Computed values

Task: estimate the LDA result for GeSn₂N₄ in P2₁/m, monoclinic (uniaxial [001] strain of +2%).
Answer: theoretical VBM–CBM gap 0.5 eV

Q: What does r²SCAN+D3(BJ) give for AlB7N8 in Cm (at 2 GPa)?
A: The largest B–ligand distance in the first coordination shell is 1.518 angstrom and the relative change in volume ΔV/V0 is -5.952 %.

Q: What does GGA-PBE give for cubic perovskite SrNbO3 in Pm-3m (-1% uniaxial strain along [110]) (remark: without LO-TO splitting)?
A: The highest phonon wavenumber at q = 0 (without LO–TO splitting) is 591 1/cm.

Q: What does r²SCAN+rVV10 give for ScB₆N₇ in Fmm2, orthorhombic?
A: The electron band mass is 0.68 m_e.

Task: estimate the MACE-MPA-0 (machine-learned potential) result for TaNb₄N₅ in Amm2, orthorhombic (+1.6% biaxial strain parallel to (010)).
Answer: total energy per atom referenced to zero strain 12.72 meV atom⁻¹ and mean in-plane normal stress in the tension-positive convention 11.38 GPa

Task: estimate the r²SCANh result for delafossite ScCuO₂ in R3̄m, rhombohedral (at 3 gigapascals).
Answer: theoretical VBM–CBM gap 3.3 eV
Measurements on ScCuO2 (3-layer polytype, R-3m) at ambient pressure find an optical gap of 3.88 eV (powder, UV-vis absorption spectra).

Task: estimate the PBE+rVV10L result for CdInTeSe in P4/mmm, tetragonal (uniaxial [110] strain of +1.5%).
Answer: density of states N(E) averaged over approximately EF ± 0.2 eV 0.223 states/eV per atom and Fermi-surface average of vF 11.46 10⁵ m/s

Task: estimate the SevenNet-l3i5 (machine-learned potential) result for rocksalt sodium fluoride.
Answer: volume 13 Å³/atom
In experiments on NaF (Fm-3m), the volume is 12.49 Å³/atom (341 K, diffraction).